{"compound": "Nb6HgPb", "space_group": "Pm-3, No. 200", "method": "DFT (r2SCAN)", "volume [Å³ per atom]": 18.8}
{"compound": "SiCl2", "space_group": "Pnma, No. 62", "method": "r2SCAN+rVV10", "volume [Å³ per atom]": 28.2, "measured": "SiCl2 (C2/c): volume 30.35 Å³/atom (293 K, diffraction)"}
{"compound": "TlPb2S2Cl", "space_group": "I4/mmm", "method": "r2SCAN+rVV10", "volume [Å³ per atom]": 28.2}
{"compound": "Ga3Si5P2", "space_group": "Pmm2, No. 25", "method": "DFT (r2SCAN)", "volume [Å³ per atom]": 20.6}
{"compound": "Ga3AsO6", "space_group": "P-3, No. 147", "method": "r2SCAN+D4", "volume [Å³ per atom]": 11.3}
{"compound": "LiNbRu2", "space_group": "Fm-3m, No. 225", "method": "DFT (r2SCAN)", "volume [Å³ per atom]": 14.0}
{"compound": "TiGa2Si", "space_group": "I4/mmm, No. 139", "method": "DFT (r2SCAN)", "volume [Å³ per atom]": 14.8}
{"compound": "Cu2Al2Si3P7", "space_group": "P1, No. 1", "method": "DFT (r2SCAN)", "volume [Å³ per atom]": 18.5}